Computed values

crystal  symmetry  case  functional  remark  theoretical lowest direct bandgap [eV]  measured
I5In4Rb(110) slab  I4/m, no. 87  7.7 Å thick  r2SCAN+SOC  -  2.680  -
Mg2PbS3  -  (11-20)-oriented film, around 8 Å in thickness, indices relative to the ordered structure's axes  hybrid DFT (HSE06)  -  2.277  -
AsISr2  R-3m, no. 166  -  DFT-PBEsol  -  1.472  -
HfTe(11-20) slab  P-6m2, no. 187  7.4 Å thick  hybrid DFT (HSE06)  doubtful: the gap is so narrow that the bands may be crossed or inverted  0.106  -
HfN2Zn  P3m1, no. 156  -  hybrid DFT (HSE06)  -  3.682  -
CaZnO2  P3121  -  hybrid DFT (HSE06)  -  4.019  -
LiGaSi  F-43m  -  HISS  -  2.446  -
BaF4H2O2Te(100) slab  Pmn2_1, no. 31  8.2 Å thick  hybrid DFT (HSE06)  -  6.412  bulk BaF4H2O2Te (Pmn21): optical gap = 5.9 eV